{"formula": "tetragonal Cr2B", "xc": "HSE06", "atomic volume [Å³/atom]": 9, "measured": "volume = 9.67 Å³/atom (diffraction)"}
{"formula": "reidite (ZrSiO4)", "sg": "I4_1/a, no. 88", "xc": "MGGAC", "calculated band gap [eV]": 4.9, "measured": "ZrSiO4 (amorphous): band gap = 6.0 eV"}
{"formula": "Po2Bi2S", "case": "two-dimensional crystal, bilayer, parallel stacking, Po over Bi", "xc": "r²SCAN+D3(BJ)", "electron affinity χ [eV]": 4.3}
{"formula": "ordered Fe3Si0.5Ge0.5", "sg": "P-4m2, no. 115", "case": "superlattice with 2/2 periodicity", "xc": "LDA", "magnetocrystalline anisotropy energy per unit volume (positive values favor an easy axis) [MJ/m³]": -0.001, "orbital moment of the most magnetic element [Bohr magnetons]": 0.046, "Poisson's ratio (Voigt–Reuss–Hill average)": 0.302, "polycrystalline longitudinal sound velocity [km s⁻¹]": 6.433, "polycrystalline shear wave velocity [km s⁻¹]": 3.424, "Debye temperature (elastic) [K]": 515.0}
{"formula": "SrH2S2", "case": "sheet, two layers, turned 180°, H over H", "xc": "rVV10", "ionization potential [eV]": 5.4}
{"formula": "ordered Zr0.5Ti0.5TaCo", "sg": "Cmmm, no. 65", "case": "superlattice with 1/1 periodicity", "xc": "LDA", "D(E) averaged from about 0.4 eV below to about 0.4 eV above EF [states/eV per atom]": 1.125}
{"formula": "CoNiAlSi2", "sg": "P2/m", "case": "1 + 1 superlattice", "xc": "HSE06", "calculated band gap [eV]": 0.0}
{"formula": "NbSeS", "sg": "C2/m, no. 12", "xc": "HSE06+D3(BJ)", "D(E) averaged from about 0.4 eV below to about 0.4 eV above EF [states/eV per atom]": 0.406}